Pb₂AlTaO₆ in Fm3̄m, no. 225, under biaxial strain of -2% in the (001) plane / DFT (PBEsol) / calculated min. direct gap 2.421 eV
IrPt4 in I4/m, -2% uniaxial strain along [110] / DFT (PBEsol) / calculated energy gap 0.00 eV
ZrNiSi₂ in P4/nmm, no. 129 / DFT (r2SCAN) / DOS near EF (about ±0.2 eV) 0.588 states/eV per atom / isotropic shear modulus μ (Hill approximation) 89.85 GPa / VRH Young's modulus 222.3 GPa / elastic stiffness coefficient c11 249.7 GPa / elastic stiffness coefficient c12 81.04 GPa / elastic stiffness coefficient c13 104.5 GPa
ordered Zr₂As₀.₇₅P₀.₂₅ in I4mm, no. 107 / vdW-DF3-opt2 (remark: doubtful: it includes the strain energy of another functional's geometry) / ΔE_mix vs. P4/nmm Zr₂As and P4/nmm Zr₂P 3.176 meV atom⁻¹
B1 InN / HISS / cell volume per atom 12.2 Å³/atom [lab value: InN (P63mc): volume 15.39 Å³/atom (diffraction)]
KNaTl₂I₄ in P2/m, no. 10, under uniaxial strain of +1.5% in the [100] direction / revM11 / calculated min. direct gap 7.667 eV
Ti3VC3N in Amm2 / OFR2 (remark: doubtful: it includes the strain energy of another functional's geometry) / heat of formation -1.18 eV atom⁻¹
CaSbO2Cl in P21/m / DFT (PBEsol) / cell volume per atom 18.7 Å³/atom
InSn in P4/mmm, no. 123, under uniaxial strain of -2% in the [100] direction / DFT (r2SCAN) / DOS near EF (about ±0.2 eV) 0.482 states/eV per atom / ⟨vF⟩ 11.89 10⁵ m/s
YCuOSe in P4/nmm, no. 129, under an applied pressure of 10 GPa / N12 (remark: without LO-TO splitting) / highest Γ-point phonon frequency 563 cm^-1
PtRhAl₂ in Fm3̄m, no. 225 / PET-OMAD-S (machine-learned potential) / wavenumber of the lowest-lying optical phonon at the Brillouin zone centre (negative if imaginary) 128.4 cm^-1
trigonal BaSi₂ / MACE-MPA-0 (machine-learned potential) / wavenumber of the lowest-lying optical phonon at the Brillouin zone centre (negative if imaginary) 131.7 cm^-1
K₂LiF₃ in C2/c, no. 15 / PET-MAD-S 1.6 (machine-learned potential) / Debye temperature from elastic constants 363.9 K
MoRu in P4/nmm / DFT (PBEsol) / cell volume per atom 14.7 Å³/atom
Zn₂La₂CuAgP₄ in Cm, no. 8 / MACE-MPA-0 (machine-learned potential) / bulk elastic modulus 79 GPa
delafossite ScCuO₂ in R3̄m, no. 166 / hybrid DFT (HSE06) / wavenumber of the lowest-lying optical phonon at the Brillouin zone centre (negative if imaginary) 139.6 cm^-1
PbSnF₄ in Amm2, no. 38 / DFT (PBEsol) / maximum phonon frequency at Γ (simulation cell) 332.9 cm^-1
MnPtO4 in P-1 / r2SCANh / calculated energy gap 1.91 eV
GaAl₃N₂Sb₂ in P3m1, no. 156 / hybrid DFT (HSE06) / wavenumber of the lowest-lying optical phonon at the Brillouin zone centre (negative if imaginary) -32.50 cm^-1
Pb₃CdSe₄ in R3̄m, no. 166 / SOGGA11 / calculated energy gap 0.32 eV
Mn4STe3 in R3m / DFT (r2SCAN) (remark: not the ground state) / calculated energy gap 0.44 eV
L21 Co₂FeSn / DFT (PBEsol) / Debye temperature from elastic constants 342.5 K
Sr2BaGa in P4mm / DFT (PBEsol) / bulk elastic modulus 17 GPa
NaCa₂TaO₅ in Immm, no. 71 / hybrid DFT (HSE06) / calculated energy gap 4.77 eV